DFT results

MS2 run on niobium (Nb), -2% equibiaxial strain in (001) finished: theoretical energy gap = 0.0 eV; vs experimental value: unstrained Nb (Im-3m): band gap = 0 eV (a metal, no gap)
SevenNet-0 (machine-learned potential) run on NbRu2Al in Fm-3m, +1.6% uniaxial strain along [001] finished: mean atomic volume = 15 A^3/atom; vs experimental value: unstrained NbRu2Al (Fm-3m): volume = 14.43 Å³/atom (diffraction)
HSE12 run on orthorhombic aluminum phosphate (AlPO4) in Cmmm, no. 65 finished: theoretical energy gap = 5.9 eV; vs experimental value: AlPO4 (phase not stated): optical gap = 8.1 eV
DFT (LDA) run on monoclinic ordered PdSnSe0.5S2.5 in Cm, no. 8 finished: theoretical energy gap = 0.8 eV
DFT (r2SCAN) run on tetragonal Pt2RhAl in P4/mmm, no. 123 finished: density of states N(E) averaged over approximately E_F ± 0.2 eV = 0.629 states/eV per atom, avg. Fermi velocity v_F = 5.225 10⁵ m/s
SevenNet-l3i5 (machine-learned potential) run on cubic CsLiSeO4 in F-43m, no. 216 (remark: without LO-TO splitting) finished: ω_max(Γ) = 862 1/cm
DFT-PBEsol run on tetragonal LiCo2GaS4 in I-42m, no. 121 finished: shear modulus (VRH average) = 26.21 GPa, Hill-averaged Young's modulus = 69.09 GPa, largest single-site spin moment (m_max) = 1.601 Bohr magnetons, Poisson's ratio (Voigt–Reuss–Hill average) = 0.318, isotropic aggregate V_P = 5.081 km s⁻¹, transverse wave speed c_T in a polycrystalline solid = 2.624 km s⁻¹
DFT (r2SCAN) run on LaIrH6 in R-3m, -2.4% biaxial strain in the (11-20) plane finished: frequency of the lowest Γ-point optical mode (negative values denote imaginary frequencies) = 77.35 1/cm, ⟨ε_∞⟩ = 6.323, directionally averaged long-wavelength refractive index = 2.515
PET-OMat-S (machine-learned potential) run on monoclinic PbSn5Se6 in C2/m, no. 12, shear strain of +3.6% between the [001] and [010] directions finished: E(ε) − E(0) = 2.797 meV/atom, σ_shear = 0.890 GPa
DFT (r2SCAN) run on L12 Fe3Pt in Pm-3m, no. 221, +3% equibiaxial strain in (111) finished: density of states N(E) averaged over approximately E_F ± 0.2 eV = 0.598 states/eV per atom, avg. Fermi velocity v_F = 3.910 10⁵ m/s, spin polarisation in the vicinity of the Fermi level = -62.94 %, largest single-site spin moment (m_max) = 3.110 Bohr magnetons, E(ε) − E(0) = -7.673 meV/atom, average in-plane normal stress (+ tensile, − compressive) = 1.536 GPa; vs experimental value: unstrained Fe3Pt (Cu3Au type, Pm-3m): ordered moment = 2.7 μB (for Fe, 4.2 K, atomically ordered)
MS-PBEl run on tetragonal Fe4HfSi3 in P4/mmm, no. 123, -2% equibiaxial strain in (001) finished: mean atomic volume = 11 A^3/atom
PET-MAD-S 1.6 (machine-learned potential) run on monoclinic Pb5CdSe6 in C2/m, no. 12 finished: frequency of the lowest Γ-point optical mode (negative values denote imaginary frequencies) = 32.79 1/cm
r2SCAN+rVV10 run on rhombohedral CoAlO3 in R-3, no. 148, fixed TiAlO3 cell finished: theoretical minimum direct band gap = 1.921 eV
DFT-PBEsol run on cubic Y2CuIn in Fm-3m, no. 225 (remark: doubtful: two programs disagree under PBEsol) finished: mode-averaged Grüneisen parameter at T = 300 K = 1.881
SCAN run on ZnSiAs2 in R3m, +2% biaxial strain in the (11-20) plane, other dimensions held finished: theoretical energy gap = 0.0 eV; vs experimental value: unstrained ZnSiAs2 (chalcopyrite, I-42d): band gap = 1.74 eV (300 K)
PET-OMat-S (machine-learned potential) run on Ti2NbV2Fe in C2/m, -1.5% biaxial strain in the (100) plane finished: E(ε) − E(0) = 4.725 meV/atom, average in-plane normal stress (+ tensile, − compressive) = -3.401 GPa
DFT-PBEsol run on rhombohedral ordered In0.4Ga0.6P0.8As0.2 in R3m, no. 160 (remark: doubtful: the gap is so narrow that the bands may be inverted) finished: electron band mass = 0.06 m₀
DFT (r2SCAN) run on TiC in P6/mmm finished: density of states N(E) averaged over approximately E_F ± 0.2 eV = 0.355 states/eV per atom, direction-averaged Drude plasma frequency = 5.016 eV, Drude plasma frequency for light polarized in the basal plane = 5.218 eV, intraband plasma frequency ω_p (E ∥ c) = 4.584 eV, mean ρ_0 × λ over crystal directions = 11.08 10⁻¹⁶ Ω m², resistivity–mean free path product in the basal plane = 10.53 10⁻¹⁶ Ω m²
hybrid DFT (HSE06) run on rhombohedral MgPb3SnTe5 in R3m, no. 160 finished: theoretical energy gap = 0.9 eV
PET-MAD-S 1.6 (machine-learned potential) run on tetragonal silver tetraiodomercurate (Ag2HgI4) in P-42m, no. 111 finished: enthalpy of formation = -0.5 eV/atom
SevenNet-0 (machine-learned potential) run on hexagonal MgLi5 in P-62m, no. 189, fixed MgSn5 cell (remark: without LO-TO splitting) finished: ω_max(Γ) = 203 1/cm
HSE06+D3 run on 1T-hafnium disulfide (remark: without LO-TO splitting) finished: ω_max(Γ) = 336 1/cm; vs experimental value: highest zone-centre phonon = 338 cm⁻¹ (Raman at room temperature)
DFT (r2SCAN) run on orthorhombic Ag2CdSiS4 in Pmn21, no. 31, -1.2% equibiaxial strain in (010) (remark: without LO-TO splitting) finished: ω_max(Γ) = 524 1/cm
PBEsol+DMFT run on orthorhombic ordered Ta0.75Nb0.25W in Cmmm, no. 65 finished: largest paramagnetic-state d-shell local moment at long times = 0.061 Bohr magnetons, largest instantaneous d-electron local moment = 1.700 Bohr magnetons, QP mass enhancement = 1.008
DFT-PBEsol run on Rb3K3TeS2Se3 in R3, -1.5% uniaxial strain along [1-100] finished: E(ε) − E(0) = 0.540 meV/atom, uniaxial tensile stress (negative in compression) = -0.323 GPa
PET-OMat-S (machine-learned potential) run on monoclinic ordered Rb0.5Na0.5AgSeTe2 in C2, no. 5 finished: highest zone-center phonon frequency of the computed cell = 170.7 1/cm
SevenNet-0 (machine-learned potential) run on SrMgAu2Sn2 in P-3m1 finished: frequency of the lowest Γ-point optical mode (negative values denote imaginary frequencies) = 32.88 1/cm
PET-OMat-S (machine-learned potential) run on trigonal CaInVF6 in P312, no. 149, uniaxial strain ε = -0.75% along [0001] finished: mean atomic volume = 18 A^3/atom
hybrid DFT (HSE06) run on tetragonal Ti3PdAg2 in P4/mmm, no. 123 finished: total magnetic moment per atom = 0.7 μB/atom
HSE03 run on ZrTi3C4 in Cmmm finished: density of states N(E) averaged over approximately E_F ± 0.2 eV = 0.104 states/eV per atom
GW (G₀W₀@r2SCAN) run on monoclinic Ag2Se3Mo3O16 in C2, no. 5 finished: theoretical minimum direct band gap = 4.224 eV
r2SCAN+D3(BJ) run on rhombohedral Nb3MoS8 in R3m, no. 160, -3% equibiaxial strain in (0001) finished: frequency of the lowest Γ-point optical mode (negative values denote imaginary frequencies) = 106.9 1/cm